DFT results

When ordered W0.25Mo0.75N (P-3m1, #164) is calculated with SCAN, the calculated band gap is 0.00 eV.
We ran PBE on Pb2ScTaO6 (lead scandium tantalum oxide) (Pmm2, #25) and found that its density is 8.614 g/cm³, its mean distance to the nearest neighbour is 2.061 Å, its lattice constant a is 4.046 Å, its lattice constant b is 8.197 Å, its lattice constant c is 4.280 Å and its mean distance from the Pb site to its 12 nearest neighbours is 2.947 Å.
We ran PBEsol on TaNbP2 (Imm2) (-1% biaxial strain in the (010) plane) and found that its calculated band gap is 0.00 eV.
We ran r2SCAN on ordered LiTa0.5Nb0.5O3 (R3, #146) and found that its volume is 10.5 Å³ per atom.
When ordered Zr0.8Ti0.2N (R-3m, #166) is calculated with PBEsol, the lattice constant a is 3.177 Å, the lattice constant c is 38.78 Å, the density is 7.098 g/cm³ and the mean distance to the nearest neighbour is 2.234 Å.
We ran PBEsol on Sc5AlN6 (C2/m, #12) (under biaxial strain of -1.5% in the (001) plane, other dimensions fixed) and found that its energy relative to the unstrained cell is 8.835 meV/atom and its mean in-plane stress, positive in tension is -8.808 GPa.
We ran HSE06@PBE on Cs2Se (dicesium selenide) (P6_3/mmc, #194) and found that its calculated band gap is 2.70 eV.
We ran WC on Ta6NbC7 (R-3m, #166) and found that its density of states within about 0.4 eV of the Fermi level is 0.321 states/eV per atom.
When hexagonal moly disilicide is calculated with PBEsol, the bulk modulus is 222 GPa. Experiment gives MoSi2 (I4/mmm) a bulk modulus of 210 GPa.
We ran LDA on antifluorite Li2S (Fm-3m) and found that its volume is 14.8 Å³ per atom. Experiment gives Li2S (Fm-3m) a volume of 15.62 Å³/atom (diffraction).
We ran PBEsol on SiZrO4 (Cmmm, #65) and found that its density is 4.952 g/cm³, its mean distance to the nearest neighbour is 1.849 Å, its lattice constant a is 6.361 Å, its lattice constant b is 6.543 Å, its lattice constant c is 2.954 Å and its mean distance from the Si site to its 6 nearest neighbours is 1.840 Å. As measured, SiZrO4 (phase not stated) has a density of 4.6 g/cm³ (293 K).
We ran LDA on TaSe2 (tantalum(IV) selenide) (Pa-3, #205) and found that its volume is 20.6 Å³ per atom. Measurements on TaSe2 (P63/mmc) find a volume of 21.75 Å³/atom (diffraction).
We ran SCAN on ordered Sn0.5Ge0.5 (F222, #22) and found that its density of states within about 0.2 eV of the Fermi level is 0.430 states/eV per atom.
We ran PBEsol on NiAg11Sn3Sb (Pm, #6) (biaxial ε_∥ = -1%, (100) plane) and found that its volume is 17.7 Å³ per atom.
When a 2D slab of BiInSeTe2 is calculated with HSE06 (remark: doubtful), the electron affinity is 4.24 eV.
We ran MACE-MPA-0 (machine-learned potential) on TiNbAl2 (Pmmm, #47) and found that its volume is 16.4 Å³ per atom.
When Mo2SbTe3 (P3m1) (on the lattice of Bi2SbTe3) is calculated with PBE+D3(BJ), the density of states within about 0.4 eV of the Fermi level is 0.953 states/eV per atom, the spin polarisation near the Fermi level is 0.10 % and the largest spin moment on one atom is 0.179 μB.
When SnGe2N4 (Imma, #74) is calculated with PET-OMAD-S (machine-learned potential), the elastic Debye temperature is 603.1 K.
When ordered Na0.5Li0.5IrO2 (P2/m, #10) is calculated with MACE-MPA-0 (machine-learned potential), the volume is 10.9 Å³ per atom.
When Y2InAlN4 (P2/m) is calculated with PBEsol, the energy of formation is -1.11 eV per atom.
When a 2D slab of TiSSe is calculated with PBEsol, the work function is 5.42 eV.
When Ta2WMo2 (Fmmm, #69) (+1.6% [001] uniaxial strain) is calculated with PET-OMAD-S (machine-learned potential), the volume is 16.3 Å³ per atom.
We ran MACE-MPA-0 (machine-learned potential) on Hf2BO (R-3m, #166) (remark: without LO-TO splitting) and found that its top optical phonon is 506 cm⁻¹.
When Zr2VRu3Si3 (Amm2, #38) is calculated with PBEsol, the lattice constant a is 3.635 Å, the lattice constant b is 11.09 Å, the lattice constant c is 6.612 Å, the density is 7.739 g/cm³ and the mean distance to the nearest neighbour is 2.503 Å.